Simulation summary

- tetragonal hafnium titanium vanadium germanide (HfTiV$_2$Ge$_2$) (I4mm, #107), Nb$_{Ti}$ defect, substituted fraction x = 1/5: DFT (r2SCAN) density of electronic states g(E) within roughly 0.4 eV on either side of the Fermi level 0.503 states/eV per atom
- monoclinic Co-Ni-Al compound CoNi$_4$Al$_5$ (C2/m, #12), (110) face, film 7.6 angstroms in thickness: r2SCAN+rVV10 surface energy γ 2.33 J/m^2
- hexagonal Y-Fe-Co compound Y$_2$FeCo$_3$ (P6$_3$/mmc, #194), (10-10) face, film 4.4 angstroms in thickness: hybrid DFT (HSE06) computed E$_{gap}$ 0.00 eV
- rhombohedral SrCaNI (R-3m, #166), (11-20) face, film 9.6 angstroms in thickness: HISS computed E$_{gap}$ 2.09 eV
- rhombohedral ordered Hg$_{0.5}$Zn$_{0.5}$S (R3m, #160), Zn$_{Hg}^{0}$ defect, 28-atom host supercell, chemical potentials taken from the elemental phases: DFT (r2SCAN) formation energy -1.69 eV
- trigonal In$_2$Ga$_2$PSb$_3$ (P3m1, #156), (11-20) face, film 8.7 angstroms in thickness: DFT (PBEsol) ionization energy 4.86 eV
- BaPbHf2O6 (Amm2): HISS computed max. energy gap near E$_F$ 5.756 eV, computed energy separation between the highest filled and lowest empty states 5.756 eV
- orthorhombic palladium monosilicide: DFT (r2SCAN) cell volume per atom 14.8 Å^3/atom; vs lab value: volume 14.65 Å³/atom (diffraction)
- 4H-germanium, (10-11) face, 7.6 Å film with H-terminated surfaces: DFT (r2SCAN) electron affinity 3.36 eV
- orthorhombic ordered HgSe$_{0.5}$Te$_{0.5}$ (Pmn2$_1$, #31), (110) face, film 12.0 angstroms in thickness: HSE12s electron affinity 4.11 eV
- Ta3Al (Cmcm), (010) surface, 4.7 Å film: DFT (PBEsol) surface energy γ 2.45 J/m^2
- orthorhombic CdHg$_2$STe$_2$ (Cmc2$_1$, #36), (010) face, film 7.7 angstroms in thickness: DFT (r2SCAN) surface energy γ 0.19 J/m^2